Calculated properties

Within WC, wurtzite SiC (under biaxial strain of +2.4% in the (11-20) plane, other dimensions fixed) is found to have a theoretical minimum direct band gap of 3.787 eV. When unstrained SiC (3C, F-43m) is measured, the smallest direct gap is 5.8 eV (X5v-X1c critical point transition, assigned with band calculation, reflectivity).
BaPbTe2 in R-3m was studied in DFT-HSE06, where its theoretical minimum direct band gap equals 2.230 eV.
monoclinic Mg6S5Te in No. 8 was studied in DFT-HSE06, where its theoretical minimum direct band gap equals 2.673 eV.
Within HSE06+D3(BJ), trigonal HfSn2S6 in No. 162 is found to have a theoretical minimum direct band gap of 1.765 eV.
t-HfO2 (+3% (110) biaxial strain) was studied in B1WC, where its theoretical minimum direct band gap equals 6.009 eV. When unstrained HfO2 (phase not stated) is measured, the smallest direct gap is 5.9 eV.
rhombohedral CdGaSbSe in No. 160 (-1% (0001) biaxial strain) was studied in DFT-HSE06, where its theoretical minimum direct band gap equals 0.885 eV, its energy difference ΔE with respect to the unstrained lattice equals 2.214 meV/atom and its avg. in-plane stress (+ = tension) equals -1.098 GPa.
Within M06-2X, rhombohedral CdAlSbSe in No. 160 is found to have a theoretical minimum direct band gap of 3.331 eV.
YScIn2N4 in Pmm2 (-3% uniaxial strain along [001]) was studied in GW (G0W0 from HSE06), where its theoretical minimum direct band gap equals 2.984 eV.
Within DFT-r2SCAN, Pt2P3N in P21 (-3% uniaxial strain along [010]) is found to have a theoretical minimum direct band gap of 0.939 eV.
Hf2Pt2AlSb in I-42d was studied in revPBE0, where its theoretical minimum direct band gap equals 2.007 eV.
Within DD-r²SCANH, Cs3Li3P2 in R-3m (on the lattice of Cs3Li3As2) is found to have a theoretical minimum direct band gap of 2.804 eV.
Within DFT-HSE06, trigonal MgZn3Se2Te2 in No. 156 is found to have a theoretical minimum direct band gap of 1.679 eV.
Within r²SCAN+rVV10, monoclinic Mg3VO4 in No. 13 (-3.6% (100) biaxial strain) is found to have a theoretical minimum direct band gap of 2.619 eV.
rhombohedral Pt3SeS5 in No. 146 was studied in DFT (LDA), where its theoretical minimum direct band gap equals 0.660 eV.
orthorhombic RbO2Cl in No. 63 was studied in DFT-HSE06, where its theoretical minimum direct band gap equals 4.718 eV.
Within DFT-r2SCAN, orthorhombic GeSi5 in No. 44 (under uniaxial strain of -0.75% in the [010] direction) is found to have a theoretical minimum direct band gap of 1.245 eV.
rhombohedral CsTlO2 in No. 166 (under biaxial strain of -2.25% in the (0001) plane, other dimensions fixed) was studied in M05, where its theoretical minimum direct band gap equals 3.795 eV.
BaS2 in I4/mmm was studied in HSE06@PBE, where its theoretical minimum direct band gap equals 2.179 eV.
Within DFT-HSE06, wurtzite-stannite Cu2CdSiSe4 is found to have a theoretical minimum direct band gap of 1.590 eV.
Within ωB97X, rhombohedral BaLaNO in No. 160 (+1.5% (10-10) biaxial strain) is found to have a theoretical minimum direct band gap of 6.742 eV.
Within DFT-PBEsol, orthorhombic Si2CN4 in No. 41 (under biaxial strain of +1% in the (001) plane, other dimensions fixed) is found to have a theoretical minimum direct band gap of 4.330 eV.
trigonal Mg5ZnO6 in No. 164 (+0.75% (0001) biaxial strain) was studied in revM11, where its theoretical minimum direct band gap equals 11.41 eV.
orthorhombic Ag3AsS4 in No. 31 was studied in DFT-PBEsol, where its theoretical minimum direct band gap equals 0.246 eV.
Within DFT-HSE06, ceria (CeO2) in Fm-3m (+2% biaxial strain in the (001) plane, other dimensions held) is found to have a theoretical minimum direct band gap of 3.434 eV. In experiments on unstrained CeO2 (fluorite, Fm-3m), the smallest direct gap is 3.37 eV (powder, diffuse reflectance).
rhombohedral FrBiBr6 in No. 148 was studied in DFT-PBEsol, where its theoretical minimum direct band gap equals 0.488 eV.
monoclinic Na2TeBr3Cl3 in No. 8 was studied in DFT-HSE06, where its theoretical minimum direct band gap equals 3.248 eV.
monoclinic Cd3PBrI2 in No. 6 was studied in DFT-HSE06, where its theoretical minimum direct band gap equals 2.200 eV.
Within DFT-HSE06, CuAu-ordered CuGaS2 in P-4m2 is found to have a theoretical minimum direct band gap of 1.791 eV. In experiments on CuGaS2 (chalcopyrite, I-42d), the band gap is 2.4 eV.
Ba4SSe3 in Cmmm was studied in r²SCAN-L, where its theoretical minimum direct band gap equals 2.268 eV.
GeH3Cl in Cmc21 (at 4.5 GPa) was studied in rev-vdW-DF2, where its theoretical minimum direct band gap equals 4.404 eV.
Within PBE0, rhombohedral Ba3V2O8 in No. 166 (under uniaxial strain of +0.75% in the [1-100] direction) is found to have a theoretical minimum direct band gap of 6.318 eV. In experiments on unstrained Ba3V2O8 (rhombohedral, R-3m), the optical gap is 4.0 eV (fundamental absorption boundary, optical absorption).
pyrite-type MgO2 (+3% strain along the [001] axis, no transverse cell relaxation) was studied in DD-r²SCANH, where its theoretical minimum direct band gap equals 8.904 eV. As measured, MgO2 (Pa-3) has an optical gap of 4.41 eV (nanostructure, UV-Vis absorption).